Simulation summary

trigonal HfCSi2Te8 (P3m1) by r2SCAN (remark: doubtful: it includes the strain energy of another functional's geometry) → ΔH_f 0.56 eV/atom
Sn2SSe3, 2D sheet by PBEsol (remark: doubtful) → EA 5.23 eV
tetragonal K2BrI (P4/mmm) by PBE → lowest zone-centre optic mode frequency (negative when imaginary) 34.97 1/cm
orthorhombic AgCdVO4 (Pnma), uniaxial strain ε = -3.6% along [001] by LAK → conduction-band effective mass 0.97 m₀
tetragonal Ba2SnTiO6 (P4/mmm), at 4 gigapascals by r2SCAN (remark: doubtful) → hole conductivity effective mass (directional harmonic mean) 1.448 m₀
gamma-vanadium dihydride (Fm-3m) by PBEsol → density of states within about 0.2 eV of the Fermi energy 0.458 states/eV per atom, ⟨v_F⟩ 3.563 10⁵ m/s
orthorhombic hafnium titanate (Pmmm), under biaxial strain of -2% in the (001) plane by PBEsol → volume per atom 11.1 Å^3/atom
LiAsZr2O6 (P4/mmm), on the lattice of LiSbZr2O6 by PBE → calculated VBM–CBM gap 0.46 eV
TiMoSi2 (Pmc21) by r2SCAN → density of states within about 0.2 eV of the Fermi energy 0.708 states/eV per atom
tetragonal InAlSb2 (P-4m2) by revPBE → hole conductivity effective mass (directional harmonic mean) 0.094 m₀
trigonal Sn8C7Ge (P3m1), +1.6% biaxial strain parallel to (0001), zero out-of-plane strain by PBE → density of states within about 0.4 eV of the Fermi energy 0.125 states/eV per atom
2H-SiGe, [1-100] axis strained by +2%, remaining dimensions unchanged by PET-MAD-S 1.6 (machine-learned potential) (remark: without LO-TO splitting) → highest optical phonon frequency at Γ 406 1/cm; vs lab value: Si0.5Ge0.5 (diamond-type random alloy, Fd-3m): highest zone-centre phonon 490 cm⁻¹ (film, 300 K, Raman scattering)
LuRh3B2 (P6/mmm) by PBEsol → lowest zone-centre optic mode frequency (negative when imaginary) 70.02 1/cm
rhombohedral KAgO (R3m) by PBE → ΔH_f -0.44 eV/atom
orthorhombic ScMn2Si2 (Pbcm) by PBE → magnetic moment per atom 0.59 Bohr magnetons per atom
AsSbSTe2, 2D sheet, ε_biax = -1.5% in plane by AM05 → hole conductivity effective mass (directional harmonic mean) 0.204 m₀
trigonal ScBN2 (P3m1) by MACE-MPA-0 (machine-learned potential) (remark: without LO-TO splitting) → highest optical phonon frequency at Γ 1176 1/cm
trigonal BaNa2S2 (P-3m1) by PET-OMAD-S+D3(BJ) (machine-learned potential) → volume per atom 25.3 Å^3/atom
monoclinic PdAu4Cu3Sn4 (C2/m), at 1.5 gigapascals by r2SCAN → volume per atom 18.1 Å^3/atom
monoclinic NiCu2Al (P2/m) by PBEsol → volume per atom 11.7 Å^3/atom
tetragonal iron disilicide (P4/mmm) by PBEsol → length of lattice vector a 2.678 Å, lattice parameter c 5.109 Å, density 5.075 g/cm3, average nearest-neighbor distance 2.337 Å; vs lab value: a = 2.69, c = 5.134 Å (tetragonal), density 4.99 g/cm³ (ferdisilicite (tetragonal))
tetragonal Ba2ZrHfO6 (P4/mmm), at the lattice parameters of Ba2ZrTiO6 by HSE06 → calculated lowest direct bandgap 5.084 eV
orthorhombic Ti2CoAl3 (Pmm2) by LDA (remark: doubtful: it includes the strain energy of another functional's geometry) → ΔH_f -0.41 eV/atom
cubic HgTiPt2 (Fm-3m) by r2SCAN → ΔH_f -0.49 eV/atom